When Al₂Ga₃N₆Sc in #8 (-0.75% uniaxial strain along [100]) is calculated with PBE, the lattice parameter along the a axis is 11.72 Å, the lattice constant b is 3.239 Å, the unit-cell edge length c is 7.700 Å, the density ρ is 4.598 g/cm^3, the avg. NN distance r_NN is 1.937 Å and the shortest Ga nearest-neighbour distance is 1.950 Å. We ran PBE on ordered Ba₀.₅Sr₀.₅ZrO₃ in #38 (+2.4% biaxial strain in the (100) plane) and found that its lattice parameter along the a axis is 8.296 Å, its lattice constant b is 6.088 Å, its unit-cell edge length c is 6.100 Å, its density ρ is 5.426 g/cm^3, its avg. NN distance r_NN is 2.211 Å and its shortest O nearest-neighbour distance is 2.062 Å. When CoNi₃O₆ in #6 is calculated with PBE+U, the lattice parameter along the a axis is 5.922 Å, the lattice constant b is 2.987 Å, the unit-cell edge length c is 5.957 Å and the conventional-cell β is 107.4 °. We ran PBE on Ag₅PdSn₂ in #25 and found that its lattice parameter along the a axis is 4.783 Å, its lattice constant b is 5.970 Å, its unit-cell edge length c is 5.269 Å, its density ρ is 9.748 g/cm^3, its avg. NN distance r_NN is 2.904 Å and its shortest Pd nearest-neighbour distance is 2.850 Å. We ran PBEsol on MnNi3F8 in P2/m and found that its lattice parameter along the a axis is 4.684 Å, its lattice constant b is 3.090 Å, its unit-cell edge length c is 9.363 Å, its density ρ is 4.692 g/cm^3, its avg. NN distance r_NN is 1.997 Å and its conventional-cell β is 90.28 °. When BaBiFeO₆Sr in #216 (at 4 GPa) is calculated with PBEsol (remark: not the ground state), the lattice parameter along the a axis is 8.103 Å, the density ρ is 7.312 g/cm^3, the avg. NN distance r_NN is 2.091 Å, the shortest Sr nearest-neighbour distance is 2.870 Å, the largest Sr–ligand distance in the first coordination shell is 2.870 Å and the relative volume variation is -2.751 %. We ran PBE+D3(BJ) on α-PbO in P4/nmm and found that its lattice parameter along the a axis is 4.031 Å, its unit-cell edge length c is 4.984 Å, its density ρ is 9.153 g/cm^3, its avg. NN distance r_NN is 2.338 Å, its shortest Pb nearest-neighbour distance is 2.338 Å and its largest Pb–ligand distance in the first coordination shell is 2.338 Å. When it is measured, a = 3.976, c = 5.023 Å (tetragonal) and the density is 9.3 g/cm³ (litharge (tetragonal)). We ran LDA on ordered GaP₀.₇₅As₀.₂₅ in #115 and found that its lattice parameter along the a axis is 3.855 Å, its unit-cell edge length c is 10.88 Å, its density ρ is 4.587 g/cm^3, its avg. NN distance r_NN is 2.352 Å, its shortest Ga nearest-neighbour distance is 2.344 Å and its largest Ga–ligand distance in the first coordination shell is 2.403 Å. We ran LDA on Cd3ZnS4 in Cm and found that its lattice parameter along the a axis is 13.29 Å, its lattice constant b is 3.983 Å, its unit-cell edge length c is 6.941 Å, its density ρ is 4.871 g/cm^3, its avg. NN distance r_NN is 2.399 Å and its conventional-cell β is 99.78 °. When ThCr2Si2-type As₂BaCo₂ (spins alternating (001) planes) is calculated with PBE, the lattice parameter along the a axis is 3.969 Å, the unit-cell edge length c is 12.60 Å, the density ρ is 6.775 g/cm^3 and the avg. NN distance r_NN is 2.545 Å. Experiment gives As2BaCo2 (ThCr2Si2-type body-centered tetragonal, I4/mmm) a = 3.954, c = 12.641 Å (300 K, powder XRD). When HfTiCSi in Pmn21 (-2.4% biaxial strain in the (001) plane) is calculated with PBEsol, the lattice parameter along the a axis is 2.967 Å, the lattice constant b is 6.788 Å, the unit-cell edge length c is 5.117 Å, the density ρ is 8.588 g/cm^3, the avg. NN distance r_NN is 2.181 Å and the shortest Ti nearest-neighbour distance is 2.101 Å. When ordered Ge₀.₅Si₀.₅O₂ in #113 is calculated with PBEsol, the lattice parameter along the a axis is 4.319 Å, the unit-cell edge length c is 5.596 Å, the density ρ is 5.240 g/cm^3 and the avg. NN distance r_NN is 1.801 Å. We ran PBE on ordered InGa₀.₅Al₀.₅S₃ in #146 (at 2 GPa) and found that its lattice parameter along the a axis is 6.362 Å, its unit-cell edge length c is 16.99 Å, its density ρ is 4.339 g/cm^3, its avg. NN distance r_NN is 2.425 Å, its shortest Ga nearest-neighbour distance is 2.402 Å and its largest Ga–ligand distance in the first coordination shell is 2.614 Å. We ran PBE on ordered LiTa₀.₅Nb₀.₅O₃ in #146 and found that its lattice parameter along the a axis is 5.250 Å, its unit-cell edge length c is 14.47 Å, its density ρ is 5.534 g/cm^3 and its avg. NN distance r_NN is 1.959 Å. When CuIn2Al3O8 in Cm (-1.5% biaxial strain in the (001) plane) is calculated with LDA, the lattice parameter along the a axis is 16.51 Å, the lattice constant b is 3.170 Å, the unit-cell edge length c is 5.704 Å, the density ρ is 5.614 g/cm^3, the avg. NN distance r_NN is 1.864 Å and the shortest O nearest-neighbour distance is 1.761 Å. We ran PBE on Ag₃Br₂Cl₂Cu in #166 (at 1 GPa) and found that its lattice parameter along the a axis is 3.902 Å, its unit-cell edge length c is 39.20 Å, its density ρ is 5.953 g/cm^3, its avg. NN distance r_NN is 2.754 Å, its shortest Ag nearest-neighbour distance is 2.807 Å and its largest Ag–ligand distance in the first coordination shell is 2.876 Å. We ran PBEsol on C₆HfTa₅ in #164 and found that its lattice parameter along the a axis is 3.159 Å, its unit-cell edge length c is 15.47 Å, its density ρ is 14.34 g/cm^3 and its avg. NN distance r_NN is 2.227 Å. We ran PBE on Co₂KSe₂ in #139 (at 1.5 GPa) and found that its lattice parameter along the a axis is 3.864 Å, its unit-cell edge length c is 13.04 Å, its density ρ is 5.372 g/cm^3, its avg. NN distance r_NN is 2.542 Å and its average distance from the Co site to its 4 nearest neighbors is 2.340 Å. Experiment gives Co2KSe2 (I4/mmm) at ambient pressure a = 3.841, c = 13.802 Å (synchrotron powder diffraction). When Ge₂N₂O in #36 (-1.2% uniaxial strain along [001]) is calculated with PBE, the lattice parameter along the a axis is 9.451 Å, the lattice constant b is 5.843 Å, the unit-cell edge length c is 5.117 Å, the density ρ is 4.449 g/cm^3, the avg. NN distance r_NN is 1.802 Å and the shortest Ge nearest-neighbour distance is 1.781 Å. Measurements on Ge2N2O (Cmc21) find a = 9.312, b = 5.755, c = 5.105 Å (diffraction, on the paper's own axes). We ran r2SCAN on Bi₂GeS₂Te₂ in #119 and found that its lattice parameter along the a axis is 5.900 Å, its unit-cell edge length c is 12.02 Å, its density ρ is 6.429 g/cm^3, its avg. NN distance r_NN is 2.887 Å, its shortest S nearest-neighbour distance is 2.836 Å and its largest S–ligand distance in the first coordination shell is 2.955 Å. When ordered W₀.₅Mo₀.₅N in #51 is calculated with r2SCAN, the lattice parameter along the a axis is 5.735 Å, the lattice constant b is 2.847 Å, the unit-cell edge length c is 4.931 Å, the density ρ is 12.70 g/cm^3, the avg. NN distance r_NN is 2.172 Å and the shortest Mo nearest-neighbour distance is 2.190 Å. We ran PBEsol on RbCd2AsSe in I-4m2 and found that its lattice parameter along the a axis is 4.674 Å, its unit-cell edge length c is 15.05 Å, its density ρ is 4.690 g/cm^3 and its avg. NN distance r_NN is 2.731 Å. We ran PBEsol on ordered Mg₂Ge₀.₅Si₀.₅O₄ in #156 and found that its lattice parameter along the a axis is 5.968 Å, its unit-cell edge length c is 4.871 Å, its density ρ is 3.602 g/cm^3, its avg. NN distance r_NN is 1.808 Å, its shortest Mg nearest-neighbour distance is 2.019 Å and its largest Mg–ligand distance in the first coordination shell is 2.241 Å. When CGe₄Si₃ in #8 (-1.2% biaxial strain in the (001) plane) is calculated with r2SCAN, the lattice parameter along the a axis is 13.66 Å, the lattice constant b is 3.712 Å, the unit-cell edge length c is 6.477 Å, the density ρ is 4.371 g/cm^3, the avg. NN distance r_NN is 2.170 Å and the shortest Si nearest-neighbour distance is 1.947 Å. When ordered W₀.₁₂₅Mo₀.₈₇₅N in #156 (-0.5% biaxial strain in the (0001) plane) is calculated with r2SCAN, the lattice parameter along the a axis is 5.710 Å, the unit-cell edge length c is 5.659 Å, the density ρ is 10.06 g/cm^3, the avg. NN distance r_NN is 2.138 Å, the shortest N nearest-neighbour distance is 2.111 Å and the largest N–ligand distance in the first coordination shell is 2.215 Å. When ordered Hf₀.₅Zr₀.₅Br₂Cl₂ in #3 (-1.5% uniaxial strain along [100]) is calculated with PBE+D3(BJ), the lattice parameter along the a axis is 6.242 Å, the lattice constant b is 7.706 Å, the unit-cell edge length c is 6.423 Å, the density ρ is 4.072 g/cm^3, the avg. NN distance r_NN is 2.462 Å and the shortest Cl nearest-neighbour distance is 2.315 Å. When C₂TaZr in #166 is calculated with PBEsol, the lattice parameter along the a axis is 3.208 Å, the unit-cell edge length c is 15.80 Å, the density ρ is 10.48 g/cm^3, the avg. NN distance r_NN is 2.252 Å, the shortest Zr nearest-neighbour distance is 2.315 Å and the largest Zr–ligand distance in the first coordination shell is 2.315 Å. When ordered MoS₀.₅SeTe₀.₅ in #156 (+1.6% biaxial strain in the (0001) plane) is calculated with PBE+D3(BJ), the lattice parameter along the a axis is 3.349 Å, the unit-cell edge length c is 12.74 Å, the density ρ is 6.839 g/cm^3, the avg. NN distance r_NN is 2.533 Å, the shortest Mo nearest-neighbour distance is 2.440 Å and the largest Mo–ligand distance in the first coordination shell is 2.704 Å. When Ag2InGaTe4 in Ama2 is calculated with PBE, the lattice parameter along the a axis is 9.145 Å, the lattice constant b is 9.117 Å, the unit-cell edge length c is 12.91 Å, the density ρ is 5.617 g/cm^3 and the avg. NN distance r_NN is 2.728 Å. When HfSTe in #156 is calculated with PBE+D3(BJ), the lattice parameter along the a axis is 3.734 Å, the unit-cell edge length c is 6.241 Å, the density ρ is 7.451 g/cm^3 and the avg. NN distance r_NN is 2.647 Å. When Ag₂AuSb₂ in #164 (at 2 GPa) is calculated with PBE, the lattice parameter along the a axis is 3.203 Å, the unit-cell edge length c is 24.14 Å, the density ρ is 10.16 g/cm^3, the avg. NN distance r_NN is 2.950 Å and the mean distance between the Ag site and its first-shell neighbors is 3.068 Å. We ran PBE+U on Ca4Fe9O17 in C2 and found that its lattice parameter along the a axis is 10.55 Å, its lattice constant b is 6.074 Å, its unit-cell edge length c is 11.53 Å and its conventional-cell β is 98.70 °. When Ca4Fe9O17 (C2) is measured, a = 10.442, b = 6.024, c = 11.368 Å (powder X-ray diffraction, on the paper's own axes).